Computed values

Si4CGe3 [Amm2], at 3 GPa / LDA / density of states within about 0.2 eV of the Fermi level: 0.074 states/eV per atom
WSSe [P-3m1], -2.4% biaxial strain in the (0001) plane / LDA / calculated smallest direct gap: 1.846 eV [measured: WSSe (alloy, P63/mmc): optical gap 1.77 eV (1 layer, micro-photoluminescence peak)]
Cu₅Si [P6̄2m] / PET-MAD-S 1.6 (machine-learned potential) / volume: 12 Å³ per atom
Ba₄GeP [P4/mmm] / r²SCAN / volume: 40 Å³ per atom
CaAuP [P6₃/mmc] / GGA-PBEsol / volume: 20 Å³ per atom [measured: volume 20.47 Å³/atom (diffraction)]
ordered Ga₀.₇₅Al₀.₂₅N [P3m1], (0001) plane strained biaxially by +2.4%, remaining dimensions unchanged / vdW-DF3-opt2 / energy relative to the unstrained cell: 17.60 meV/atom / mean in-plane stress, positive in tension: 10.01 GPa
ZnInGaGeN₄ [Pm] / r²SCAN / energy of formation: -0.3 eV per atom
SrPb₃S₄ [Pm3̄m] / PET-OMAD-S (machine-learned potential) / volume: 26 Å³ per atom
TiSnS₂Se₂ [Imm2] / r²SCAN / density: 4.522 g/cm³ / mean distance to the nearest neighbour: 2.515 Å / lattice constant a: 7.162 Å / lattice constant b: 7.535 Å / lattice constant c: 10.58 Å / mean distance from the Ti site to its 6 nearest neighbours: 2.524 Å
6H-SiC [P63mc] / G0W0+BSE / refractive index at 589 nm with excitons: 2.606 [measured: refractive index 2.77 (6H)]
IrNiCu [I4mm], under 5 GPa / r²SCAN / lowest optical phonon at the zone centre (negative if imaginary): 146.7 cm⁻¹
NiGe [Pm3̄m] / r2SCAN-L / density of states within about 0.4 eV of the Fermi level: 0.518 states/eV per atom
SnZn4Se5 [Imm2], +1% biaxial strain in the (001) plane, other dimensions held / HSE06 / calculated band gap: 1.5 eV
tetragonal scheelite BiVO₄ / GGA-PBEsol / elastic constant C33: 183.6 GPa / elastic constant C44: 47.02 GPa / Poisson's ratio (Hill average): 0.341 / longitudinal speed of sound in a polycrystal: 5.354 km/s / transverse speed of sound in a polycrystal: 2.629 km/s / elastic Debye temperature: 377.7 K
La₂SeF₂Cl₂ [R3̄m], uniaxial strain ∥ [11̄00]: +2.4% / HSE06+D3(BJ) / calculated smallest direct gap: 3.653 eV / energy relative to the unstrained cell: 3.878 meV/atom / uniaxial stress, positive in tension: 2.335 GPa
Sr4ZnO5 [I4/mmm] / r2SCAN0+SOC / calculated band gap: 4.7 eV